First-principles data

## Fe2Co (space group Fd-3m), on the lattice of Fe2Pd
PBEsol+SOC results
computed band gap Eg: 0.00 eV

## ZnSiO3 (space group R3c)
rigid-ion Morse (force field) results
atomic volume: 8.9 Å^3/atom
lab value: ZnSiO3 (C2/c): volume = 11.05 Å³/atom (diffraction)

## ordered Mg0.2Hg0.8Te (space group R3m)
DFT-PBEsol results
formation energy per atom: -0.28 eV/atom

## Ti4WIn3 (space group P4/mmm)
rMS-RPBEl results
DOS near EF (about ±0.2 eV): 0.778 states/eV per atom

## Zn2Ge2P3Sb (space group C2), uniaxial strain ∥ [010]: -3.6%
DFT-r2SCAN results
ΔE vs. the undeformed cell: 7.523 meV per atom
uniaxial stress (tension positive): -2.969 GPa

## ordered MgS0.25Se0.75 (space group Cm)
MACE-MPA-0 (machine-learned potential) results
atomic volume: 26.2 Å^3/atom

## K2HSI (space group P21/m)
HSE06+BSE results
binding energy of the lowest Q = 0 exciton: 0.878 eV
first bright exciton energy EX: 3.735 eV
index of refraction at 589 nm (excitons included): 1.928

## zircon-type ZrSiO4, -1% (110) biaxial strain
DFT-r2SCAN results
minimum optical phonon frequency ω_min at the Γ point (imaginary modes negative): 131.1 cm⁻¹
orientation-averaged phonon thermal conductivity at 300 K: 23.49 W m-1 K-1
κph(300 K) perpendicular to the c axis: 22.12 W m-1 K-1
lattice contribution to the c-axis thermal conductivity at 300 K: 26.22 W m-1 K-1
average κL at 300 K (isotopically pure): 23.98 W m-1 K-1
lab value: unstrained ZrSiO4 (zircon, I41/amd): thermal conductivity = 5.02 W/(m K) (ceramic, 298 K), thermal conductivity = 4.01 W/(m K) (single crystal, in the basal plane, 318.7 K, natural crystal with some impurity), thermal conductivity = 4.05 W/(m K) (single crystal, along c, 311 K, natural mineral, high vacuum apparatus)

## Zr2VAl3 (space group R-3m), uniaxial strain ∥ [0001]: +1.2%
DFT-HSE06 results
DOS near EF (about ±0.2 eV): 0.423 states/eV per atom
spin polarization near EF: 12.45 %
largest local magnetic moment (spin contribution): 2.046 μB
ΔE vs. the undeformed cell: 1.759 meV per atom
uniaxial stress (tension positive): 2.496 GPa

## PbGa2S2Se2 (space group Cccm)
DFT-HSE06 results
computed lowest direct bandgap: 3.102 eV

## AlB4N5 (space group I-4m2), -2.25% biaxial (001) strain at constant perpendicular cell length
DFT-PBEsol results
computed lowest direct bandgap: 3.710 eV

## ZnAl3 (space group C2/m)
BLYP results
atomic volume: 17.4 Å^3/atom

## zeta′-Au5Sn
HISS results
remark: without LO-TO splitting
ω_max(Γ): 133 cm⁻¹

## D019 MoCo3
DFT-r2SCAN results
atomic volume: 11.3 Å^3/atom
lab value: volume = 11.69 Å³/atom (diffraction)

## Sn8PbSi (space group I-4), keeping the Sn8GeSi lattice
DFT-HSE06 results
computed band gap Eg: 0.00 eV

## Zn4SSeTe2 (space group Amm2)
DFT-PBEsol results
remark: doubtful
static relative permittivity: 11.1

## ordered ScP0.5As0.5 (space group R-3m)
DFT-PBEsol results
bulk modulus: 98 GPa

## B3 BeS, uniaxial strain ∥ [110]: -2%
DFT (LDA) results
atomic volume: 13.7 Å^3/atom

## KAsF4 (space group C2)
DFT (LDA) results
electron effective mass: 1.77 m_e

## fcc Cu
DFT-r2SCAN results
electron-phonon coupling constant λ: 0.126
conduction-electron mean free path at 300 K: 40.50 nm
lab value: electron–phonon coupling constant = 0.13 (tunnelling)

## BaAgZn2 (space group Fm-3m)
WC results
DOS near EF (about ±0.2 eV): 0.792 states/eV per atom
Fermi-surface average of vF: 4.509 10⁵ m/s

## ScCdAu4 (space group F-43m)
MACE-MPA-0 (machine-learned potential) results
remark: without LO-TO splitting
ω_max(Γ): 213 cm⁻¹

## BeZnS2 (space group Pmn21)
GLLB-SC results
remark: doubtful
hole eff. mass (directional harmonic avg.): 0.584 m_e

## Li3ClI2 (space group Imm2)
WC results
hole eff. mass (directional harmonic avg.): 1.066 m_e
Hill shear modulus: 4.79 GPa
VRH Young's modulus: 13.26 GPa
νH: 0.385
longitudinal acoustic velocity (polycrystalline average): 2.884 km s⁻¹

## Pb3HgS2Te2 (space group P3m1), on the lattice of Cd3HgS2Te2
LAK results
computed lowest direct bandgap: 0.563 eV

## GaAlBP3 (space group P3m1), -0.75% biaxial strain in the (0001) plane
evGW0@r²SCAN results
computed band gap Eg: 1.76 eV

## antiperovskite Cu3ZnN
DFT-HSE06 results
DOS near EF (about ±0.2 eV): 0.286 states/eV per atom

## NaCaLuH6 (space group P-6), P = 5 GPa
PET-OMat-S (machine-learned potential) results
minimum optical phonon frequency ω_min at the Γ point (imaginary modes negative): 72.85 cm⁻¹

## CuCdInS3 (space group Cm)
DFT-r2SCAN results
density: 4.745 g cm⁻³
mean nearest-neighbor separation: 2.373 angstrom
a: 13.28 angstrom
lattice parameter b: 3.999 angstrom
unit cell dimension c: 5.631 angstrom
lattice angle β of the conventional cell: 115.1 deg

## HfRhPtIn (space group I-4m2)
r²SCAN+SOC results
DOS near EF (about ±0.2 eV): 0.237 states/eV per atom
Fermi-surface average of vF: 3.493 10⁵ m/s

## BaZnO2 (space group P3121), -1% uniaxial strain along [1-100]
PET-MAD-S 1.6 (machine-learned potential) results
minimum optical phonon frequency ω_min at the Γ point (imaginary modes negative): 73.75 cm⁻¹

## TaWGeSi3 (space group P4mm), +0.8% (100) biaxial strain
DFT-r2SCAN results
remark: without LO-TO splitting
ω_max(Γ): 378 cm⁻¹